DFT results

Compound & Space group & Case & Method & Result & lab value \\
\hline
RuCu3Al4 & P4/mmm, No. 123 & - & MACE-MPA-0 (machine-learned potential) & shear modulus (Hill average) 50.09 GPa; Young's modulus (Hill average) 135.0 GPa; elastic constant C11 235.2 GPa; elastic constant C12 69.67 GPa; elastic constant C13 131.1 GPa; elastic constant C33 196.6 GPa & - \\
Cd5SeTe4 & I-4 & - & DFT (LDA) & computed band gap 0.42 eV & Cd5SeTe4 (alloy, F-43m): band gap = 1.43 eV (photoluminescence) \\
SnBi2HfO6 & R3 & - & MACE-MPA-0 (machine-learned potential) & lowest optical phonon at the zone centre (negative if imaginary) 58.00 cm⁻¹ & - \\
orthorhombic antiperovskite Sr3SiO & - & [100]–[010] shear strain: +2.25% & MACE-MPA-0+D3(BJ) (machine-learned potential) & energy relative to the unstrained cell 1.448 meV/atom; shear stress 0.831 GPa & - \\